Fe₂NiAl₃ (Pmmm) | r²SCAN | density 5.60 g cm⁻³ | formation energy with respect to competing phases 44 meV per atom | cohesive energy of the solid 4.49 eV per atom | DOS at the Fermi level 0.39 per eV per atom
fergusonite-type neodymium tantalate | r2SCAN0 (remark: without LO-TO splitting) | top zone-centre optical mode 843 cm-1
LiNbO3-type PbZnO₃, (11-20) face | r²SCAN | surface energy σ 1.15 J/m²
CoAl₂VO₆ (R3), (0001) face | r²SCAN (remark: may be polar) | surface energy σ 1.31 J/m²
tetraindium triselenide (In₄Se₃) (Pnnm) | DD-r2SCANH with spin-orbit coupling | calculated electronic band gap 0.68 eV; vs observed: band gap = 0.62 eV (optical measurement)
NaYRu₃Si₃ (P4/nmm) | r²SCAN | modulus of rigidity (G) 53 GPa | Young's modulus 134 GPa
SrCa₃Lu₈O₁₆ (P-4m2) | r²SCAN | modulus of rigidity (G) 49 GPa | Young's modulus 130 GPa
Mg6Ti9N16 (C2/m) | r²SCAN | magnetic moment 0.00 μB per atom